{"compound": "tetragonal CuIrPt4", "space_group": "I422, tetragonal", "system": "on the lattice of IrCuAl4", "method": "HSE", "density of states N(E) averaged over approximately E_F ± 0.2 eV [states/eV per atom]": 0.666}
{"compound": "tetragonal BaMn2Sb2", "space_group": "I4/mmm, tetragonal", "experimental value": "ordered moment = 3.83 μB (for Mn, at 6 K, by neutron diffraction, on a single crystal)", "method": "HSE12s", "remark": "not the ground state; doubtful: it relaxed to a cell whose proportions differ from the given one's by over 8%", "density of states N(E) averaged over approximately E_F ± 0.2 eV [states/eV per atom]": 0.085, "spin polarisation of the electronic states near the Fermi level [%]": -22.75, "maximum site-projected spin moment [μ_B]": 4.734}
{"compound": "rhombohedral Be2Pb3S5", "space_group": "R-3m, rhombohedral", "method": "rSCAN", "density of states N(E) averaged over approximately E_F ± 0.2 eV [states/eV per atom]": 0.067}
{"compound": "tetragonal LaS2Y", "space_group": "P4/mmm, tetragonal", "method": "r²SCAN", "density of states N(E) averaged over approximately E_F ± 0.2 eV [states/eV per atom]": 0.533, "average Fermi velocity [10⁵ m/s]": 6.989, "free-carrier plasma energy averaged over all directions [eV]": 6.131, "basal-plane Drude plasma energy ħω_p [eV]": 6.110, "Drude plasma energy ħω_p along the c axis [eV]": 6.174, "mean ρ_0 × λ over crystal directions [10⁻¹⁶ Ω m²]": 10.73}
{"compound": "tetragonal Rh2Ru4TaW", "space_group": "P4/mmm, tetragonal", "method": "BEEF-vdW", "density of states N(E) averaged over approximately E_F ± 0.2 eV [states/eV per atom]": 0.904}
{"compound": "tetragonal Cd2Mg3Rh", "space_group": "P4/mmm, tetragonal", "method": "HSE03", "density of states N(E) averaged over approximately E_F ± 0.2 eV [states/eV per atom]": 0.236}
{"compound": "Ta6O", "space_group": "C2/m", "method": "GGA-PBEsol", "density of states N(E) averaged over approximately E_F ± 0.2 eV [states/eV per atom]": 0.520}
{"compound": "AgRu7", "space_group": "P4/mmm", "method": "r2SCAN+SOC", "density of states N(E) averaged over approximately E_F ± 0.2 eV [states/eV per atom]": 0.992}
{"compound": "tetragonal Au4Si", "space_group": "I-42m, tetragonal", "method": "SG4", "density of states N(E) averaged over approximately E_F ± 0.2 eV [states/eV per atom]": 0.129}
{"compound": "V2NbSb", "space_group": "Ama2", "system": "on the lattice of Ti2NbSb", "method": "TM", "density of states N(E) averaged over approximately E_F ± 0.2 eV [states/eV per atom]": 0.695}
{"compound": "orthorhombic Co3Mn2Tl", "space_group": "Cmmm, orthorhombic", "system": "on the lattice of Mn2Co3Al", "method": "GGA-PBEsol", "density of states N(E) averaged over approximately E_F ± 0.2 eV [states/eV per atom]": 0.567, "spin polarisation of the electronic states near the Fermi level [%]": 66.66, "maximum site-projected spin moment [μ_B]": 2.592}
{"compound": "trigonal CoNi4Pd", "space_group": "P3m1, trigonal", "system": "+2.4% uniaxial strain along [11-20]", "method": "PBEsol+SOC", "density of states N(E) averaged over approximately E_F ± 0.2 eV [states/eV per atom]": 1.450, "maximum site-projected spin moment [μ_B]": 1.741, "magnitude of the largest atomic orbital magnetic moment [μ_B]": 0.077}
{"compound": "MoAu", "space_group": "P21/m", "method": "r²SCAN", "remark": "doubtful", "density of states N(E) averaged over approximately E_F ± 0.2 eV [states/eV per atom]": 0.521}
{"compound": "cubic GePdPt", "space_group": "F-43m, cubic", "method": "DFT-LDA", "density of states N(E) averaged over approximately E_F ± 0.2 eV [states/eV per atom]": 0.492, "average Fermi velocity [10⁵ m/s]": 5.946}
{"compound": "Ti3Ir2NiZnAl2", "space_group": "Amm2", "method": "GGA-PBEsol", "density of states N(E) averaged over approximately E_F ± 0.2 eV [states/eV per atom]": 0.599, "G_VRH [GPa]": 79.61, "Young's modulus (Voigt–Reuss–Hill average) [GPa]": 208.4, "Hill-averaged Poisson ratio": 0.309, "isotropic aggregate V_P [km s⁻¹]": 5.629, "polycrystalline transverse sound velocity [km s⁻¹]": 2.962}
{"compound": "tetragonal Ag2Al", "space_group": "I4/mmm, tetragonal", "method": "optB88-vdW", "density of states N(E) averaged over approximately E_F ± 0.2 eV [states/eV per atom]": 0.247, "average Fermi velocity [10⁵ m/s]": 11.26}